Simulation summary

When Al<sub>6</sub>CuPt<sub>2</sub>NiCo<sub>2</sub> (Pmm2) is calculated with PBEsol, the formation energy is -0.67 eV per atom.

When Bi<sub>3</sub>SbSe<sub>3</sub>Te<sub>3</sub> (Cm) is calculated with PET-OMAD-S (machine-learned potential), the volume is 30.3 Å³ per atom.

When a (10-10)-oriented AgYSi surface (P-62m) (film 18.0 angstroms in thickness) is calculated with PBE, the work function is 2.46 eV.

We ran RPBE on a (10-10)-oriented NbTa<sub>2</sub>N<sub>3</sub> surface (P-62m) (film 17.7 angstroms in thickness) and found that its work function is 3.92 eV.

When the (100) face of matlockite (PbFCl) (P4/nmm) (film 4.1 angstroms in thickness) is calculated with HSE06, the electron affinity is 2.92 eV.

When the (001) surface of CaCl2-type CaBr2 (Pnnm) (10.8 Å film) is calculated with optB86b-vdW (remark: doubtful: it includes the strain energy of another functional's geometry), the surface energy is 0.48 J/m².

We ran PBE on rock salt scandium(III) nitride and found that its computed gap between filled and empty levels is 0.021 eV.

When the indium aluminum gallium antimonide In8AlGaSb10 (Cm, No. 8) is calculated with PBE, the formation energy is -0.13 eV per atom.

When LaYC2I2 (Cm) is calculated with optB88-vdW, the volume is 26.9 Å³ per atom.

When a neutral niobium vacancy defect in MoNbSSe<sub>3</sub> (P3m1) (calculated in a cell of 24 atoms) is calculated with PBE+D3(BJ), the mean outward shift of the defect site's first shell of neighbours is 0.035 Å and the largest shift of a host atom is 0.142 Å.

We ran PBE on the (010) surface of Ni2GeSi (P21/m) (3.4 Å film) and found that its density of states within about 0.2 eV of the Fermi level is 0.639 states/eV per atom.

We ran MS2 on a sheet of TaMoS2Se2 (Cm) (1 layer) (remark: doubtful: it includes the strain energy of another functional's geometry) and found that its formation energy is -0.87 eV per atom.

We ran MACE-MPA-0 (machine-learned potential) on CoPtSi2 (Pmn21) and found that its bulk modulus is 192 GPa.

We ran LAK on phosphorus substituting for silicon (site 2 of 3) in Sn<sub>3</sub>Ge<sub>4</sub>Si<sub>3</sub> (Cm) (1 in every 9 substituted) (remark: doubtful: the k-mesh, or the interpolation on it, may be too coarse) and found that its substitution energy is -0.04 eV.

When WMoGe2Si2 (Amm2) is calculated with PET-OMAD-S (machine-learned potential), the shear modulus (Hill average) is 147.7 GPa and the Young's modulus (Hill average) is 353.4 GPa.

When a (110)-oriented Al<sub>2</sub>NiPt surface (Pmmm) (film 4.2 angstroms in thickness) is calculated with LDA (VWN) (remark: doubtful: it includes the strain energy of another functional's geometry), the surface energy is 1.69 J/m².

We ran PBE on a (010)-oriented Mo<sub>2</sub>W<sub>3</sub> surface (Fmmm) (film 6.8 angstroms in thickness) and found that its surface energy is 3.14 J/m².

We ran PBE on a (110)-oriented boron nitride surface (F-43m) (film 16.7 angstroms in thickness) and found that its electron affinity is 4.17 eV. When BN (cubic, F-43m) is measured, the electron affinity is -0.3 eV.

When CdI2-type nickel(IV) oxide is calculated with rev-vdW-DF2, the lattice constant a is 2.812 Å, the density is 5.107 g/cm³, the mean distance to the nearest neighbour is 1.877 Å and the mean spacing of the layers is 4.307 Å.

We ran r²SCAN on aluminum substituting for zinc in L12 Zn<sub>3</sub>Nb (Pm-3m) (1 in every 24 substituted) and found that its density of states within about 0.4 eV of the Fermi level is 0.308 states/eV per atom.

We ran PBE on a (100)-oriented SiGe surface (C2/m) (d<sub>slab</sub> = 11.9 Å, hydrogen termination) and found that its computed band gap is 0.92 eV. When Si0.5Ge0.5 (alloy, amorphous) is measured, the optical gap is 1.45 eV (film, hydrogenated a-Si,Ge:H, about 50 at.% Ge, glow discharge, Tauc plot).

When the (11-20) surface of Li2TaNbO6 (R-3) (10.3 Å film) is calculated with PBEsol, the surface energy is 1.11 J/m².

We ran LDA on a (100)-oriented Al<sub>2</sub>NiTa surface (I-4m2) (film 3.8 angstroms in thickness) and found that its work function is 4.21 eV.

When AlCdCuMn (P4mm) is calculated with MACE-MPA-0 (machine-learned potential), the bulk modulus is 99 GPa.

We ran PET-OMat-S (machine-learned potential) on a neutral iron antisite on the cobalt site in FeCo (P4/mmm) (biaxially strained by -3.6% in the (001) plane, supercell of 32 atoms, cobalt-rich) and found that its formation energy is 0.13 eV.

We ran LDA on the (100) surface of Ag2PdSn (Pmmn) (4.6 Å film) and found that its surface energy is 1.06 J/m².

We ran HSE03 on Ag2Se (Fm-3m) and found that its computed band gap is 0.00 eV. In experiments on Ag2Se (P212121), the band gap is 0.2 eV (polycrystal).

We ran SCAN on the (11-20) surface of CuPt-ordered InGaSb2 (R3m) (9.1 Å film) and found that its ionization potential is 4.69 eV.

When the (010) surface of SnSiO4 (Cmmm) (6.5 Å film) is calculated with PBE, the computed smallest direct gap is 1.544 eV.

When quartz (silicon(IV) oxide) (P3<sub>2</sub>21) is calculated with PBE0@PBE, the computed smallest direct gap is 8.743 eV. As measured, SiO2 (P42/mnm) has an optical gap of 8.75 eV (single crystal, 290 K, optical absorption threshold).

We ran PBEsol on a neutral silicon antisite on the nickel site in NiCoSi<sub>4</sub> (R-3m) (24 atoms per supercell, pure elements as reference) and found that its formation energy is 3.13 eV.

When Ga<sub>2</sub>AlIn<sub>5</sub>P<sub>3</sub>Sb<sub>5</sub> (Pm) is calculated with PBEsol, the formation energy is -0.10 eV per atom.